| compound | space group | system | method | result | experimental value |
|---|---|---|---|---|---|
| Zr$_6$P$_2$O | C2/m, no. 12 | - | DFT-LDA | incompressibility 160 GPa | - |
| HgBeS$_2$ | I$\bar{4}$2d, no. 122 | neutral vacancy on the S sublattice ($\mathrm{V_{S}}$), S-rich | r2SCAN+rVV10 | ΔE$_f$ 2.04 eV | - |
| LiMgCuAl | F$\bar{4}$3m, no. 216 | - | r2SCAN meta-GGA | V/N 15.1 Å^3/atom | - |
| Hg$_2$GeSe$_4$ | I$\bar{4}$, no. 82 | - | r2SCAN meta-GGA | shear modulus G 17 GPa; Young's modulus E 44 GPa | - |
| SrY$_2$O$_2$ (105) surface | I4/mmm, no. 139 | - | r2SCAN+rVV10 | surface formation energy 0.80 J/m^2 | - |
| CaFe2O4-type BaHo$_2$O$_4$ | - | - | r2SCAN meta-GGA | shear modulus G 67 GPa; Young's modulus E 171 GPa | - |
| CuBeGaSe$_3$ (130) surface | C222$_1$, no. 20 | - | HSE06, as a correction to r2SCAN+rVV10 | ionisation energy calculated with HSE06 5.75 eV; hybrid-functional (HSE06) electron affinity at the most stable facet 3.39 eV | - |
| YRh$_4$Ge$_6$ | I$\bar{4}$2m, no. 121 | B interstitial ($\mathrm{B_{i}}$) | DFT-LDA | E$_{bind}$ (single B interstitial) -1.97 eV; relaxation volume Ω$_{rel}$ of an interstitial boron atom 4.6 Å³; total magnetic moment of the cell with one extra B atom relative to the pristine cell 0.00 μB | - |
| RuZn$_{16}$Sn$_{15}$As$_{24}$N$_8$ (111) surface | P1, no. 1 | - | r2SCAN meta-GGA | surface formation energy 0.69 J/m^2 | - |
| HfGeSe$_3$ | Pnma, no. 62 | - | HSE06 hybrid DFT | calculated band gap 1.30 eV | - |
| Sc$_2$AsTe | R$\bar{3}$m, no. 166 | - | r2SCAN+rVV10 | V/N 22.7 Å^3/atom | - |
| MgGa$_2$Te$_4$ | I$\bar{4}$, no. 82 | - | evGW0 | calculated band gap 2.69 eV | - |
| D022 ZrAl$_3$ | - | - | r2SCAN meta-GGA | enthalpy of formation -0.49 eV atom⁻¹ | ZrAl3 (D023 tetragonal (tI16), I4/mmm): formation enthalpy -206.4 kJ/mol (298 K, solution calorimetry in liquid Al) |
| K$_3$Tl(TeO$_3$)$_2$ | P$\bar{3}$, no. 147 | start: r²SCAN | G₀W₀@r2SCAN | minimum direct band gap E$_g$ (G0W0 on r2SCAN) 5.43 eV; r2SCAN-based G0W0 direct–fundamental gap difference 0.31 eV | - |
| Bi5Nb3O15 | Pnc2 | gap: HSE06 | the Bethe-Salpeter equation (on r2SCAN's bands) | BSE-calculated electron–hole binding energy of the lowest-lying spin-singlet exciton 0.168 eV; energy of the first non-dark singlet exciton relative to the lowest singlet 168 meV; singlet–triplet energy gap ΔE$_{ST}$ 0.000 meV | - |
| thortveitite (Sc$_2$Si$_2$O$_7$) | - | - | r2SCAN0 | calculated band gap 7.59 eV | - |
| LaZn$_3$Ge | I4mm, no. 107 | - | r2SCAN meta-GGA | enthalpy of formation -0.54 eV atom⁻¹ | - |
| ZrSbSe | Immm, no. 71 | - | r2SCAN meta-GGA | lowest antisite pair formation energy 3.15 eV | - |
| NaSbF4 | P21/c | - | r2SCAN+rVV10 | enthalpy of formation -2.72 eV atom⁻¹ | - |
| CrVSe$_3$ | P2$_1$/m, no. 11 | - | r2SCAN+rVV10 | calculated density 5.68 g/cm³; energy relative to competing phases 17 meV atom⁻¹; cohesive energy per atom 4.27 eV atom⁻¹ | - |
| Zr4SiC2 | P63/mmc | (0001) surface, slab: large | RPBE | ΔE_H (RPBE) -1.25 eV | - |
| CaMg$_2$As$_2$ (0001) surface | P$\bar{3}$m1, no. 164 | - | r2SCAN+rVV10 | surface formation energy 0.82 J/m^2 | - |
| β-Ga$_2$Se$_3$ | - | neutral vacancy on the Ga sublattice ($\mathrm{V_{Ga}}$), Ga-rich | r2SCAN+rVV10 | ΔE$_f$ 3.30 eV | - |
| GeSi$_2$Se$_6$ | C2/c, no. 15 | - | the study of doping limits (r2SCAN+rVV10, against HSE06's band edges) | E$_{CBM}$ − E$_{pin}$ for n-type doping -0.295 eV; p-type pinning level E$_{pin}$ − E$_{VBM}$ -0.19 eV | - |